Simulation summary

CaC6 in R-3m by r2SCAN → resistivity at 300 K with current parallel to a 13 uOhm cm, resistivity ρ_c at T = 300 K 59 uOhm cm; vs observed: resistivity 46 μΩ cm (in the basal plane, 300 K, dc four-probe)